Calculated properties

[r2SCAN] Ca3IrO6 (space group Fm-3m): volume = 14 Å³/atom
[rVV10] C5FeO5 (space group C2/c), at 3 GPa: volume = 13 Å³/atom [experiment: C5FeO5 (C2/c) at ambient pressure: volume 16.01 Å³/atom (diffraction)]
[PET-MAD-S 1.6 (machine-learned potential)] RuCu3Al3 (space group R3m): volume = 13 Å³/atom
[PBEsol] Sc2TiO (space group P63/mmc), +1% biaxial strain in the (0001) plane: volume = 16 Å³/atom